crystal	space group	case	experimental value	method	volume [Å³/atom]
NbSTe	Cm	-	-	r²SCAN+rVV10	23.8
CrWO$_6$	P4/nmm	at 5 GPa	-	r2SCAN meta-GGA	13.0
In5N2As2Sb	R3m	+2% uniaxial strain along [0001]	-	PET-MAD-S 1.6 (machine-learned potential)	24.0
SC16 gallium monoarsenide	-	+0.8% biaxial strain in the (001) plane	unstrained GaAs (F-43m): volume = 22.59 Å³/atom (diffraction)	GFN1-xTB (tight binding)	22.3